formula & space group & case & expt. & theory & remark & result \\
\hline
NaAgLi2S2 & P-4m2 & - & - & DFT-PBE & - & G_VRH 15.18 GPa; VRH Young's modulus 40.65 GPa; ΔE_mix vs. F-43m NaLiS and F-43m AgLiS 3.277 meV atom⁻¹; Poisson's ratio from the Hill-averaged bulk and shear moduli 0.339; longitudinal sound speed in the polycrystalline material 4.522 km/s; v_t (polycrystal) 2.230 km/s \\
ordered Al0.25In0.75P0.25As0.75 & Pm, no. 6 & - & - & PET-OMAD-S (machine-learned potential) & - & v_t (polycrystal) 2.373 km/s; θ_D from the mean sound velocity 266.0 K \\
Mg2Zn & I4/mmm & (101) surface, 12.4 Å film & - & DFT-PBE & - & mean NN distance 2.857 Å; slab thickness d between the centres of the outermost atoms 11.22 Å; minimum distance between any two atoms 2.841 Å \\
ZrSSe & P3m1, no. 156 & freestanding sheet, 1-layer & - & PBE+D3(BJ) & - & energy of cleavage 0.43 J/m² \\
orthorhombic SiS2 & Ibam & neutral Si vacancy, 36-atom cell & - & r2SCAN+D3(BJ) & - & average outward displacement of the defect's nearest neighbors -0.437 Å; displacement d_max of the most displaced host atom 0.928 Å \\
gallium arsenide (GaAs) & - & (10-10) surface slab, ca. 10 Å thick, outermost arsenic exchanged for phosphorus & - & DFT (LDA) & - & E_vac − E_VBM 5.40 eV \\
Ti3SrBa2O9 & Pmm2, no. 25 & neutral O monovacancy (VO) (site 5 of 6), 30-site supercell & - & DFT-PBE & doubtful: the moment doesn't fit the electron count, so bands are partly filled on this k-mesh & total magnetic moment per cell 1.438 μ_B; largest on-site spin moment 0.280 μ_B \\
rock salt silver chloride & Fm-3m, no. 225 & - & volume = 21.33 Å³/atom (diffraction) & PET-MAD-S 1.6+D3(BJ) (machine-learned potential) & - & mean atomic volume 20.9 Å^3/atom \\
ReCsN2F2 & C2/c, no. 15 & (001) facet, 12.2 Å thick & - & DFT-PBE & - & calculated lowest direct bandgap 1.673 eV \\
Cu2HfP2 & P-3m1 & (0001) surface, 18.2 Å film & - & DFT-PBE & - & electron work function 4.42 eV \\
Fe2YSi2 & I4/mmm, no. 139 & (100) facet, 9.8 Å thick & - & DFT-PBEsol & doubtful & electron work function 4.43 eV \\
CuNiCo & P3m1, no. 156 & (11-20) facet, 3.7 Å thick & - & DFT-PBEsol & - & electron work function 4.53 eV \\
Mo2SeTe3 & P3m1 & neutral Te vacancy (site 2 of 6), 36-atom cell & - & optB88-vdW & - & calculated largest gap near E_F 0.203 eV; calculated energy of the lowest unoccupied state relative to the highest occupied state 0.203 eV \\
Mo2WSi6 & - & (001) surface slab, ~10 Å slab cut parallel to the {100} planes of the tetragonal parent structure & - & DFT-PBEsol & - & density of electronic states g(E) within roughly 0.2 eV on either side of the Fermi level 0.493 states/eV per atom \\
ordered Al0.5Ga0.5N & Pca21, no. 29 & (100) facet, 5.5 Å thick & - & HSE06@PBE & - & calculated E_gap 3.34 eV \\
ordered Zr0.5Ti0.5Si & P21/m, no. 11 & (100) facet, 10.3 Å thick & - & DFT-PBEsol & - & surface formation energy 2.02 J/m² \\
ordered Mg0.375Cd0.25Zn0.375S & Cmm2, no. 35 & - & - & TPSS & - & hole effective mass m_h* harmonically averaged over directions 0.536 m_0 \\
AgCu & P4/nmm & (001) surface, 7.2 Å film & - & DFT (LDA) & - & electron work function 4.66 eV \\
MoTiC & P3m1, no. 156 & neutral Ti-on-Mo antisite defect (TiMo), 27-site supercell & - & DFT-PBE & - & density of electronic states g(E) within roughly 0.4 eV on either side of the Fermi level 0.635 states/eV per atom \\
WC-type NbN & P-6m2 & C substituting for N, 1 in 18 & - & DFT-PBEsol & doubtful & density of electronic states g(E) within roughly 0.4 eV on either side of the Fermi level 0.189 states/eV per atom \\
ordered In0.4Al0.6As & Cm, no. 8 & neutral As monovacancy (VAs) (site 4 of 5), 30-site supercell & - & DFT-PBE & doubtful & total magnetic moment per cell 0.000 μ_B; largest on-site spin moment 0.000 μ_B \\
SiPb & P63mc, no. 186 & (10-10) facet, 15.3 Å thick & - & DFT-PBE & - & electron work function 4.40 eV \\
AlGa2NP2 & Imm2, no. 44 & (100) facet, 5.5 Å thick & - & PBE0@PBE & - & conduction band minimum below the vacuum level 4.15 eV \\
alpha-lithium aluminate & - & (11-20) facet, 5.7 Å thick & - & HSE06@PBE & - & calculated lowest direct bandgap 5.168 eV \\